Simulation summary

compound & space group & case & measured & theory & result \\
\hline
FeO & No. 15 & - & FeO (R-3m): volume = 10.07 Å³/atom (8 K, diffraction) & r²SCAN+U & mean atomic volume 10.3 A^3/atom \\
Sn(NO3)2 & P-3m1 & - & - & r²SCAN+rVV10 & mean atomic volume 13.0 A^3/atom \\
orthorhombic AlYO$_3$ & - & - & bulk modulus = 192 GPa (GdFeO3-type perovskite, isothermal, from high-pressure compression) & the RPA on the bulk modulus (on r²SCAN's orbitals) & bulk modulus K calculated within the RPA 210 GPa \\
ScAg$_2$SbO$_5$ & No. 143 & - & - & r²SCAN+rVV10 & crystal density 6.22 g cm⁻³; E$_{hull}$ (compound itself excluded from the hull) 42 meV/atom; cohesion energy 4.83 eV/atom; total DOS at the Fermi energy 0.06 per eV per atom \\
TaBi$_2$O$_5$ & No. 71 & - & - & r²SCAN+rVV10 & largest local moment 0.05 μB; magnetization 0.07 T; absolute value of the spin polarization at E$_F$ 48 % \\
LaO$_3$ & No. 63 & - & - & r2SCAN & E(trial's own order) − E(lowest order found, collinear or not) 0.0 meV per magnetic atom; energy gain of noncollinear order at fixed geometry 0.0 meV per magnetic atom; stabilisation energy of non-collinear magnetic order with respect to the lowest-energy collinear order 0.0 meV per magnetic atom; energy lowering from the most stable planar or collinear to a non-coplanar spin structure 0.0 meV per magnetic atom; energy gain of the most stable spin configuration, collinear or otherwise, over ferromagnetic alignment 1 meV per magnetic atom; magnetization allowing for noncollinear spins 0.00 T \\
Fe$_5$B$_3$ & No. 140 & double counting: fixed, bands: r2scan, kelvin: 600 & - & r²SCAN+DMFT at 600 K with a fixed double counting & smaller of the magnetic-ion shares of the valence and conduction band edge states in DMFT, taken as 0 when no gap exists or a wide band sets it 0.00 % \\
Fe3Co4 & R3 & (11-20) surface & - & r2SCAN & surface formation energy 2.42 J m-2 \\